We ran optB88-vdW on V2ScN2Br in P-6m2, #187 (+3% uniaxial deformation along [1-100]) and found that its V/N is 13.4 Å³/atom.
We ran PBE on NbZrHf2O8 in Pmm2, #25 and found that its ΔEf is -3.19 eV atom⁻¹.
When double perovskite NbScBa2O6 is calculated with GW (G0W0 from PBEsol), the calculated minimum vertical band gap is 4.280 eV.
When tiemannite (HgSe) (+3% (001) biaxial strain) is calculated with PBE (remark: without LO-TO splitting), the highest Γ-point phonon frequency is 113 cm^-1. As measured, unstrained HgSe (F-43m) has a highest zone-centre phonon of 132 cm⁻¹ (far-infrared reflectivity).